First-principles data

DFT (r2SCAN) predicts that A15 Zr3Sn (Pm-3n) has a volume of 22 Å³ per atom. Experimentally, it has a volume of 22.31 Å³/atom (diffraction).
HSE06+BSE predicts that tin disulfide (P63/mmc, No. 194) has a median energy of the optical transitions of 4.860 eV.
DFT (r2SCAN) gives IrCr2PO8 (Cmmm, No. 65) (remark: doubtful) a formation energy of -1.9 eV per atom.
hybrid DFT (HSE06) predicts that the Rh-Cu-Ag compound RhCu3Ag2 (Amm2, No. 38) has a density of states within about 0.2 eV of the Fermi level of 0.238 states/eV per atom.
MACE-MPA-0 (machine-learned potential) gives the Cu-Ga-Sn compound Cu4Ga3Sn3 (P3m1, No. 156) (remark: without LO-TO splitting) a highest zone-center phonon of 180 cm⁻¹.
DFT (LDA) gives YScCSe (P63mc, No. 186) a volume of 17 Å³ per atom.
SCAN+rVV10 gives ruthenium palladium silicide (RuPdSi4) (R-3m, No. 166) a density of states within about 0.2 eV of the Fermi level of 0.334 states/eV per atom.
revTPSS gives CoNiAl (I4mm) a density of states within about 0.2 eV of the Fermi level of 1.236 states/eV per atom, a mean Fermi velocity of 2.049 10⁵ m/s, a spin polarisation near the Fermi level of -64.00 % and a largest spin moment on one atom of 1.104 μB.